First-principles data

GaO9P3 (Cc, no. 9) | GGA-PBE | mean electron mass 0.57 electron masses
rhombohedral Cl3Cr, nanosheet, N = 2 layers | HSE06 | largest spin moment on one atom 3.006 μB
W2Zr (I41/amd, no. 141), neutral vacant W site (Va_W), -2.4% biaxial (001) strain, 24-atom supercell, W-rich conditions | LAK (remark: doubtful: it includes the strain energy of another functional's geometry) | defect formation energy 4.13 eV
orthorhombic BaO3Pb | SevenNet-0 (machine-learned potential) | volume 16.5 Å³ per atom [measured: volume = 15.44 Å³/atom (diffraction)]
(11-20) FeMnSSe surface (R3m, no. 160), 3.5 Å thick layer | GGA-PBEsol | net moment 1.25 μB per atom
(11-20) wurtzite HgSe surface, 10.9 Å thick layer | GGA-PBEsol | mean distance to the nearest neighbour 2.615 Å | distance between the film's outermost nuclei 9.002 Å | shortest distance between two atoms 2.571 Å
V2TaTiC4 (P2/c) | GGA-PBE | lattice constant a 5.240 Å | lattice constant b 6.073 Å | lattice constant c 5.253 Å | β of the conventional cell 109.5 °
AuCuSn (I4/mmm, no. 139) | GGA-PBEsol | energy of formation -0.13 eV per atom
ordered W0.75Mo0.25O2 (Imm2, no. 44) | LDA | hole mass (harmonic mean over directions) 0.456 m_e
guanajuatite (Bi2Se3), (1 0 0) surface, 11.7 Å thick layer | PBE+D3(BJ) | ionization potential 5.36 eV
AsGa2InSb2 (P3m1, no. 156), Sn on the Sb site (Sn_Sb) (next to 1 Ga and 3 In), 1 out of 8 | BLYP | density of states within about 0.4 eV of the Fermi level 0.119 states/eV per atom
ordered Mg0.5Cd0.5Ga2O4 (R3m, no. 160) | WC (remark: doubtful: it includes the strain energy of another functional's geometry) | energy of formation -1.92 eV per atom